Simulation summary

When tetragonal Sr₂FeTaO₆ (P4/mmm, #123) (+1.6% uniaxial strain parallel to [100]) is calculated with DFT-r2SCAN, the lattice parameter c is 8.063 Å, the density is 6.581 g cm⁻³, the mean nearest-neighbour distance is 2.110 Å, the minimum first-shell coordination distance d_min of O is 1.952 Å, the longest center-to-vertex distance in the O coordination polyhedron is 2.080 Å and the average Poisson strain is -0.375 %.
When SnSiC2 (P-4m2) (-1% biaxial strain in the (100) plane) is calculated with DFT-PBEsol, the lattice parameter c is 4.671 Å, the density is 5.592 g cm⁻³, the mean nearest-neighbour distance is 1.969 Å, the minimum first-shell coordination distance d_min of Si is 1.911 Å, the longest center-to-vertex distance in the Si coordination polyhedron is 1.924 Å and the εzz (z normal to the (100) plane) is 0.444 %.
We ran DFT-PBEsol on chalcopyrite CuInSe2 (I-42d) (+1.6% biaxial strain in the (100) plane) and found that its lattice parameter c is 11.79 Å, its density is 5.734 g cm⁻³, its mean nearest-neighbour distance is 2.462 Å, its minimum first-shell coordination distance d_min of Cu is 2.408 Å, its longest center-to-vertex distance in the Cu coordination polyhedron is 2.409 Å and its εzz (z normal to the (100) plane) is -2.181 %. In the lab, unstrained CuInSe2 (I-42d) shows a = 5.781, c = 11.642 Å. In the lab, unstrained CuInSe2 (chalcopyrite, I-42d) shows a density of 5.77 g/cm³.
We ran DFT-PBE on tetragonal Sr₂RuSnO₆ (I4/m, #87) (-1.2% uniaxial strain parallel to [100]) (remark: not the ground state) and found that its lattice parameter c is 8.220 Å, its density is 6.208 g cm⁻³, its mean nearest-neighbour distance is 2.130 Å, its minimum first-shell coordination distance d_min of O is 1.993 Å, its longest center-to-vertex distance in the O coordination polyhedron is 2.117 Å and its average Poisson strain is 0.352 %.
We ran DFT (LDA) on hexagonal Lu₂GaScO₆ (P6̄m2, #187) (+4.5% uniaxial strain parallel to [11̄00]) and found that its lattice parameter c is 11.58 Å, its density is 7.567 g cm⁻³, its mean nearest-neighbour distance is 2.011 Å, its minimum first-shell coordination distance d_min of Ga is 1.855 Å, its longest center-to-vertex distance in the Ga coordination polyhedron is 2.063 Å and its average Poisson strain is -1.496 %.
We ran DFT-r2SCAN on C40 VSi2 (P6422) (-1.6% uniaxial strain along [11-20]) and found that its lattice parameter c is 6.337 Å, its density is 4.797 g cm⁻³, its mean nearest-neighbour distance is 2.471 Å, its minimum first-shell coordination distance d_min of Si is 2.462 Å, its longest center-to-vertex distance in the Si coordination polyhedron is 2.659 Å and its average Poisson strain is 0.218 %. Measurements on unstrained VSi2 (P6222) find a = 4.57, c = 6.37 Å (experimental value quoted from Chu et al. 1996). Measurements on unstrained VSi2 (hexagonal, P6222) find a density of 4.5 g/cm³.
We ran DFT-PBEsol on rutile MgF2 (P42/mnm) (-1.5% uniaxial strain along [100]) and found that its lattice parameter c is 3.061 Å, its density is 3.179 g cm⁻³, its mean nearest-neighbour distance is 1.979 Å, its minimum first-shell coordination distance d_min of Mg is 1.979 Å, its longest center-to-vertex distance in the Mg coordination polyhedron is 1.997 Å and its average Poisson strain is 0.550 %. Experiment gives unstrained MgF2 (sellaite, P42/mnm) a density of 3.148 g/cm³. Experiment gives unstrained MgF2 (tetragonal, P42/mnm) a = 4.623, c = 3.052 Å (298 K).
We ran DFT (LDA) on tetragonal Sr₆PbSnO₂ (P4/mmm, #123) (+2% uniaxial strain parallel to [100]) and found that its lattice parameter c is 10.05 Å, its density is 5.645 g cm⁻³, its mean nearest-neighbour distance is 2.732 Å, its minimum first-shell coordination distance d_min of O is 2.508 Å, its longest center-to-vertex distance in the O coordination polyhedron is 2.573 Å and its average Poisson strain is -0.379 %.
When tetragonal Pb₂ZnN₂ (I4/mmm, #139) (external pressure of 10 GPa) is calculated with DFT-PBEsol (remark: doubtful), the lattice parameter c is 11.73 Å, the minimum first-shell coordination distance d_min of Pb is 2.292 Å and the longest center-to-vertex distance in the Pb coordination polyhedron is 2.292 Å.
When hexagonal ordered Sn₁.₅Ge₁.₅N₄ (P6̄, #174) (-1% uniaxial strain parallel to [11̄00]) is calculated with DFT-PBEsol, the lattice parameter c is 3.245 Å, the density is 5.760 g cm⁻³, the mean nearest-neighbour distance is 1.896 Å, the minimum first-shell coordination distance d_min of Ge is 1.831 Å, the longest center-to-vertex distance in the Ge coordination polyhedron is 1.896 Å and the average Poisson strain is 0.268 %.
We ran DFT-PBE on rhombohedral PbCdSeTe (R3m, #160) (+2.4% isotropic strain within the (101̄0) plane) and found that its lattice parameter c is 21.80 Å, its density is 7.289 g cm⁻³, its mean nearest-neighbour distance is 2.971 Å, its minimum first-shell coordination distance d_min of Te is 3.042 Å, its longest center-to-vertex distance in the Te coordination polyhedron is 3.233 Å and its εzz (z normal to the (101̄0) plane) is -2.320 %.
When Li5VP2O9 (I4/mcm) (+0.5% biaxial strain in the (100) plane) is calculated with DFT-PBE, the lattice parameter c is 7.922 Å, the density is 2.821 g cm⁻³, the mean nearest-neighbour distance is 1.721 Å, the minimum first-shell coordination distance d_min of P is 1.547 Å, the longest center-to-vertex distance in the P coordination polyhedron is 1.568 Å and the εzz (z normal to the (100) plane) is -0.301 %.
When orthorhombic BaCaZr₂O₆ (Pmm2, #25) is calculated with DFT-PBE (remark: doubtful), the lattice parameter c is 4.262 Å.
When gamma-TiCu (-1.6% uniaxial strain parallel to [100]) is calculated with DFT-PBE, the lattice parameter c is 5.963 Å, the density is 6.415 g cm⁻³, the mean nearest-neighbour distance is 2.603 Å, the minimum first-shell coordination distance d_min of Ti is 2.643 Å, the longest center-to-vertex distance in the Ti coordination polyhedron is 3.182 Å and the average Poisson strain is 0.599 %. When unstrained TiCu (B11, P4/nmm) is measured, a = 3.12, c = 5.92 Å. When unstrained TiCu (amorphous) is measured, the density is 6.25 g/cm³.
We ran rev-vdW-DF2 on orthorhombic lead monoxide (Pmn2₁, #31) (remark: doubtful) and found that its lattice parameter c is 3.570 Å and its longest center-to-vertex distance in the O coordination polyhedron is 2.413 Å.
We ran DFT-PBEsol on tetragonal RbCuMnS₂ (I4̄m2, #119) (+0.5% isotropic strain within the (100) plane) and found that its lattice parameter c is 13.49 Å, its density is 4.378 g cm⁻³, its mean nearest-neighbour distance is 2.568 Å, its minimum first-shell coordination distance d_min of Cu is 2.355 Å, its longest center-to-vertex distance in the Cu coordination polyhedron is 2.361 Å and its εzz (z normal to the (100) plane) is -0.244 %.
When rhombohedral SnPbSeTe (R3m, #160) is calculated with rVV10 (remark: doubtful), the lattice parameter c is 22.01 Å.
We ran DFT-PBEsol on HfTiN2 (P-6m2) (-1% biaxial strain in the (10-10) plane) and found that its lattice parameter c is 5.492 Å, its density is 10.06 g cm⁻³, its mean nearest-neighbour distance is 2.176 Å, its minimum first-shell coordination distance d_min of N is 2.157 Å, its longest center-to-vertex distance in the N coordination polyhedron is 2.234 Å and its εzz (z normal to the (101̄0) plane) is 0.527 %.
When NaSn2As2 (R-3m) (+2.4% uniaxial strain along [1-100]) is calculated with DFT-PBEsol, the lattice parameter c is 27.43 Å, the density is 5.318 g cm⁻³, the mean nearest-neighbour distance is 2.763 Å, the minimum first-shell coordination distance d_min of Na is 3.072 Å, the longest center-to-vertex distance in the Na coordination polyhedron is 3.101 Å and the average Poisson strain is -0.690 %. In experiments on unstrained NaSn2As2 (rhombohedral layered Zintl phase, R-3m), a = 4, c = 27.562 Å (hexagonal setting, powder XRD).
We ran DFT-PBEsol on tetragonal MnHg₂S₃ (I4̄m2, #119) (+1% isotropic strain within the (100) plane) and found that its lattice parameter c is 17.36 Å, its density is 6.511 g cm⁻³, its mean nearest-neighbour distance is 2.449 Å, its minimum first-shell coordination distance d_min of Mn is 2.357 Å, its longest center-to-vertex distance in the Mn coordination polyhedron is 2.361 Å and its εzz (z normal to the (100) plane) is -1.107 %.
We ran DFT-PBE on NiPd (P-3m1) (-0.5% uniaxial strain along [11-20]) and found that its lattice parameter c is 12.86 Å, its density is 10.31 g cm⁻³, its mean nearest-neighbour distance is 2.553 Å, its minimum first-shell coordination distance d_min of Pd is 2.631 Å, its longest center-to-vertex distance in the Pd coordination polyhedron is 2.839 Å and its average Poisson strain is 0.166 %.
We ran DFT-r2SCAN on trigonal HfW₂MoN₄ (P3̄m1, #164) (+3% isotropic strain within the (101̄0) plane) and found that its lattice parameter c is 11.95 Å, its density is 13.35 g cm⁻³, its mean nearest-neighbour distance is 2.219 Å, its minimum first-shell coordination distance d_min of Hf is 2.294 Å, its longest center-to-vertex distance in the Hf coordination polyhedron is 2.317 Å and its εzz (z normal to the (101̄0) plane) is -2.055 %.
We ran DFT-PBEsol on rhombohedral CdZn₂In₂O₆ (R3m, #160) (+1.6% isotropic strain within the (112̄0) plane) and found that its lattice parameter c is 43.76 Å, its density is 6.280 g cm⁻³, its mean nearest-neighbour distance is 2.051 Å, its minimum first-shell coordination distance d_min of In is 1.993 Å, its longest center-to-vertex distance in the In coordination polyhedron is 2.285 Å and its εzz (z normal to the (112̄0) plane) is -1.726 %.
We ran DFT-PBE on A7 elemental antimony (-1.2% uniaxial strain parallel to [0001]) (remark: doubtful) and found that its lattice parameter c is 11.31 Å. Measurements on unstrained Sb (trigonal, R-3m) find a = 4.307, c = 11.273 Å.